- NaCl-type strontia: AM05 calculated minimum vertical band gap 3.338 eV; vs measured: smallest direct gap = 5.79 eV (NaCl structure, 2 K, at X)
- monoclinic C₇H₃F₂N (space group P2₁/m, monoclinic), under 3 GPa: r2SCAN+D3(BJ)-ATM (remark: doubtful) effective mass of electrons 2.04 m_e
- tetragonal Pd₅Zn (space group P4/mmm, tetragonal): PET-OMAD-S (machine-learned potential) lowest zone-center optical phonon frequency (negative if imaginary) 75.73 cm⁻¹
- orthorhombic CdHg₂SSe₂ (space group Imm2, orthorhombic): PBEsol atomic volume 27.6 A^3/atom
- orthorhombic Cu₂ZnSiS₃Te (space group Amm2, orthorhombic), Cm site ordering, fraction of unlike pairs = 42%: HSE06 calculated bandgap energy 1.75 eV
- C4H5N3O2 (space group P1), +1% uniaxial strain along [010]: r2SCAN+D3(BJ) atomic volume 9.3 A^3/atom; vs measured: unstrained C4H5N3O2 (P1): volume = 9.69 Å³/atom (105 K, diffraction)
- tetragonal HfMn₂Ni₉ (space group P4/mmm, tetragonal): r2SCAN+rVV10 density of states within about 0.4 eV of the Fermi energy 0.591 states/eV per atom, spin polarisation of the electronic states near the Fermi level -25.41 %, highest spin magnetic moment among all atomic sites 3.702 μB
- rhombohedral Ca₄As₂HBr (space group R3̄m, rhombohedral): PBEsol+D3 Θ_D (elastic) 284.5 K
- IrRuZnGa (space group F-43m): OFR2 calculated bandgap energy 0.00 eV
- tetragonal Mn₂SiSe₄ (space group I4̄2m, tetragonal): LDA atomic volume 23.1 A^3/atom
- A15 Nb3Al (space group Pm-3n), at 3 GPa: MS1 density of states within about 0.2 eV of the Fermi energy 1.456 states/eV per atom
- hexagonal HfZrB₄ (space group P6/mmm, hexagonal), ε_biax = -1% in the (101̄0) plane: HSE06 density of states within about 0.2 eV of the Fermi energy 0.091 states/eV per atom, strain energy E_s 4.156 meV atom⁻¹, direction-averaged in-plane stress σ_ip (positive for tension) -6.765 GPa